Computed values

InGa2AlP4 [Cm], (010) surface, 7.8 Å film
functional: HSE06@PBE
computed band-gap energy: 2.45 eV

ordered InP0.5Sb0.5(11-20) slab [R3m, rhombohedral], film thickness 4.4 Å
functional: RPBE
computed band-gap energy: 1.62 eV

PtNi2Si6 [P-3m1]
functional: DFT (r2SCAN)
computed band-gap energy: 0.00 eV

CsCl-type FeAl(110) slab, film thickness 10.1 Å
functional: PW91
computed band-gap energy: 0.00 eV
measured: bulk FeAl (Pm-3m): band gap = 0 eV (metallic, no gap)

MgAg2La(110) slab [Fm-3m, cubic], film thickness 5.0 Å
functional: r2SCAN+D4
computed band-gap energy: 0.00 eV

Sn2GeTe3 [C2/m, monoclinic]
functional: DFT (r2SCAN)
computed band-gap energy: 0.18 eV

HfO2 [P42/nmc]
functional: optB88-vdW
computed band-gap energy: 4.80 eV
measured: HfO2 (amorphous): band gap = 5.7 eV (electron energy loss spectroscopy)

rock-salt HfC(001) slab, film thickness 9.3 Å
functional: DFT (PBEsol)
computed band-gap energy: 0.00 eV

Ta2O5(010) slab [Pmmn, orthorhombic], film thickness 19.7 Å
functional: DFT (PBE)
computed band-gap energy: 1.06 eV
measured: bulk Ta2O5 (Amm2): band gap = 4.0 eV (powder, diffuse reflectance)

MgCuAl2(001) slab [Cmcm, orthorhombic], film thickness 10.6 Å
functional: DFT (PBEsol)
computed band-gap energy: 0.00 eV

TiMoS4 [Cm], sheet, 2 layers
functional: DFT (PBEsol)
computed band-gap energy: 0.00 eV

La4Pb3 [I-43d, cubic]
functional: WC
computed band-gap energy: 0.00 eV

Hf4SeS7, sheet
functional: HSEsol
computed band-gap energy: 1.70 eV

zinc-blende SiGe [F-43m]
functional: GW (G0W0@PBE)
computed band-gap energy: 1.02 eV
measured: Si0.5Ge0.5 (alloy, amorphous): optical gap = 1.45 eV (film, hydrogenated a-Si,Ge:H, about 50 at.% Ge, glow discharge, Tauc plot)

orthorhombic Sb2Se3, two-dimensional (2D) nanosheet, layer count 1
functional: rVV10
computed band-gap energy: 0.76 eV
measured: bulk Sb2Se3 (orthorhombic, Pnma): band gap = 1.2 eV (0 K, approximate)

W2Re [Fmmm, orthorhombic]
functional: DFT (PBEsol)
computed band-gap energy: 0.00 eV

Ba2CaB2O6(100) slab [C2/m, monoclinic], film thickness 4.2 Å
functional: HSE06@PBE
computed band-gap energy: 3.73 eV

InAlO3(11-20) slab [R3m, rhombohedral], film thickness 8.2 Å
functional: DFT (r2SCAN)
computed band-gap energy: 1.94 eV

alpha-Al(311) slab, film thickness 10.9 Å
functional: DFT (LDA)
computed band-gap energy: 0.00 eV
measured: bulk Al (Fm-3m): band gap = 0 eV (a metal, no gap)

CuGaS2(11-20) slab [P3m1, trigonal], film thickness 3.7 Å
functional: DFT (PBEsol)
computed band-gap energy: 2.02 eV
measured: bulk CuGaS2 (I-42d): band gap = 2.43 eV

W5Re2 [C2/m], (110) surface, 8.6 Å film
functional: DFT (PBEsol)
computed band-gap energy: 0.00 eV

CoIr2(0001) slab [P-3m1, trigonal], film thickness 19.1 Å
functional: PW91
computed band-gap energy: 0.00 eV

SnScSbTe4, two-dimensional (2D) nanosheet
functional: hybrid DFT (HSE06)
computed band-gap energy: 1.18 eV

Al4P3N, two-dimensional (2D) nanosheet
functional: hybrid DFT (HSE06)
computed band-gap energy: 2.15 eV

SnSi2(11-20) slab [P3m1, trigonal], H-terminated 4.1 Å slab
functional: r2SCAN+D3(BJ)
computed band-gap energy: 2.27 eV

ordered Zr0.5Ti0.5O2 [P2/c, monoclinic]
functional: hybrid DFT (HSE06)
computed band-gap energy: 4.36 eV
measured: Zr0.5Ti0.5O2 (alloy, Pbcn): band gap = 3.65 eV (diffuse reflectance at room temperature)

InGaSe3 [R3m, rhombohedral]
functional: hybrid DFT (HSE06)
computed band-gap energy: 1.15 eV

defect chalcopyrite ZnGa2Te4
functional: HSE06@PBE
computed band-gap energy: 1.67 eV
measured: band gap = 1.35 eV (defect chalcopyrite, 298 K, structure uncertain)

MgLa6In [P1]
functional: PW91
computed band-gap energy: 0.00 eV

PbO [Pmn2_1, orthorhombic], two-dimensional (2D) nanosheet, layer count 2
functional: DFT (LDA)
computed band-gap energy: 1.99 eV
measured: bulk PbO (α, P4/nmm): band gap = 1.96 eV (direct)

Fe2Si(10-10) slab [P-3m1, trigonal], film thickness 13.6 Å
functional: DFT (LDA)
computed band-gap energy: 0.00 eV

CuPt-ordered AlGaAs2 [R3m], (11-20) surface, 8.1 Å film
functional: HSE06@PBE
computed band-gap energy: 1.74 eV